Computed values

We ran GW (G0W0 from PBE) on half-Heusler HfNiSi and found that its calculated lowest direct bandgap is 1.847 eV.
We ran rev-vdW-DF2 on Fe3CoTe4 (space group P-4m2, no. 115) (under biaxial strain of +3% in the (001) plane) and found that its perpendicular strain ε⊥ along the (001) normal is -2.382 %.
When W3MoSi8 (space group C2/m, no. 12) (P = 10 GPa) is calculated with DFT (PBE), the electronic density of states near the Fermi level (within about 0.4 eV) is 0.119 states/eV per atom.
When FeCo2Si (space group Fm-3m, no. 225) (under biaxial strain of +1% in the (001) plane) is calculated with WC, the magnetic moment per atom is 1.30 μB per atom. In the lab, unstrained FeCo2Si (full Heusler, Fm-3m) shows a saturation moment per atom of 1.48 μB.
When HfTiO4 (space group Pc, no. 7) is calculated with DFT-LDA, the minimum distance from Ti to any other atom is 1.828 Å.
When Ga2AlN3 (space group P3m1) is calculated with DFT-LDA, the isotropic shear modulus μ (Hill approximation) is 114.9 GPa, the VRH Young's modulus is 290.5 GPa, the single-crystal elastic constant C11 is 396.1 GPa, the single-crystal elastic constant C12 is 127.7 GPa and the single-crystal elastic constant C13 is 92.87 GPa.
We ran PBE+D3(BJ) on HfZrV2S8 (space group P2/m) and found that its shortest V–neighbor distance in the first coordination shell is 2.389 Å and its longest V bond length in the first coordination shell is 2.400 Å.
We ran PET-OMat-S (machine-learned potential) on RuCuAl2 (space group Amm2) and found that its ΔHf is -0.50 eV atom⁻¹.
We ran WC on Cd3ZnSe4 (space group P3m1) and found that its ΔHf is -0.55 eV atom⁻¹.
When Ti2SiGe (space group C2/m) (-2.4% biaxial strain in the (010) plane) is calculated with RPBE, the electronic density of states near the Fermi level (within about 0.2 eV) is 0.486 states/eV per atom.
When Mn6InSb (space group P-6m2, no. 187) (spin polarisation off) is calculated with DFT-LDA, the calculated energy gap is 0.00 eV.
We ran HSE06 hybrid DFT on a 2D sheet of Hf2ZrS6 and found that its calculated energy gap is 1.95 eV.
When ScAlN2 (space group P4/mmm, no. 123) is calculated with LAK, the lowest optical phonon frequency at Γ (imaginary shown as negative) is 127.1 cm⁻¹.
We ran DFT (PBE) on PdPt3Si4 (space group I4mm, no. 107) and found that its electronic density of states near the Fermi level (within about 0.2 eV) is 0.158 states/eV per atom.
When Pb8Se7Te (space group C2/m) (-2% biaxial strain in the (100) plane) is calculated with r2SCAN meta-GGA, the average volume per atom is 29.5 A^3/atom.
When zincblende GaN ((110) biaxial strain, ε∥ = +3%, ε⊥ = 0) is calculated with r2SCAN meta-GGA, the hole conductivity effective mass (directional harmonic mean) is 0.342 m₀, the energy difference ΔE with respect to the unstrained lattice is 28.98 meV per atom and the average in-plane stress (tensile positive) is 12.76 GPa. Experiment gives unstrained GaN (zincblende, wurtzite) a hole mass of 0.6 m_e (300 K).
When Ta2PtNiSi4 (space group Pm) is calculated with revPBE, the electronic density of states near the Fermi level (within about 0.2 eV) is 0.506 states/eV per atom.
When hexagonal WC is calculated with r2SCAN meta-GGA, the average volume per atom is 10.4 A^3/atom. When it is measured, the volume is 10.38 Å³/atom (diffraction).
When C2Si (space group P3m1, no. 156) is calculated with r2SCAN meta-GGA (remark: without LO-TO splitting), the top zone-centre optical mode is 1131 cm⁻¹.
We ran DFT-LDA on NaCl-type RbCl and found that its calculated lowest direct bandgap is 4.965 eV. In experiments on it, the band gap is 8.3 eV.
When RuGa2 (space group Fddd, no. 70) (lattice fixed to that of RuAl2) is calculated with DFT (PBEsol) (remark: doubtful: the gap is so narrow that the bands may be crossed or inverted), the calculated energy gap is 0.05 eV. In the lab, unstrained RuGa2 (Fddd) shows a band gap of 0.42 eV.
We ran DFT (PBE) on cubic perovskite SrNbO3 (space group Pm-3m) (+1% biaxial strain in the (001) plane) and found that its average volume per atom is 13.6 A^3/atom. In experiments on unstrained SrNbO3 (Pnma), the volume is 13.07 Å³/atom (diffraction).
When CuS (space group P42/mmc, no. 131) is calculated with DFT (PBE), the electronic density of states near the Fermi level (within about 0.2 eV) is 0.399 states/eV per atom and the Fermi velocity averaged over the Fermi surface is 6.103 10⁵ m/s.
We ran DFT (PBE) on α-WP2 (+1.6% strain applied along the [010] axis) and found that its electronic density of states near the Fermi level (within about 0.2 eV) is 0.293 states/eV per atom.
When SnC (space group P63/mmc, no. 194) is calculated with r²SCAN+D3(BJ), the ρ is 4.755 g/cm^3, the average nearest-neighbor distance is 2.058 Å, the unit-cell edge length a is 3.565 Å, the c-axis lattice parameter is 8.294 Å and the mean distance d_avg of the 3 nearest atoms from the Sn site is 2.058 Å.
When Mg3CTe (space group Pm-3m, no. 221) (under biaxial strain of -0.8% in the (001) plane) is calculated with DFT (PBE), the energy difference ΔE with respect to the unstrained lattice is 1.224 meV per atom and the average in-plane stress (tensile positive) is -1.118 GPa.
We ran DFT (PBE) on Pd4Al3Ga (space group R3, no. 146) and found that its electronic density of states near the Fermi level (within about 0.2 eV) is 0.253 states/eV per atom.
When Sn2SSe3 (space group P3m1, no. 156) (P = 3 GPa) is calculated with HSE06 hybrid DFT, the calculated lowest direct bandgap is 1.520 eV.
When Hg3SeTe2 (space group C222) is calculated with TPSS (remark: doubtful: it includes the strain energy of another functional's geometry), the ΔHf is -0.07 eV atom⁻¹.
When AuAgO (space group F-43m, no. 216) is calculated with DFT (PBE), the average volume per atom is 16.4 A^3/atom.
When a sheet of NbReS4 (+1.6% biaxial strain in its plane) is calculated with HSE06@PBE, the calculated lowest direct bandgap is 1.854 eV.
We ran PBE+D3(BJ) on W3MoS8 (space group P-6m2, no. 187) and found that its average volume per atom is 17.4 A^3/atom.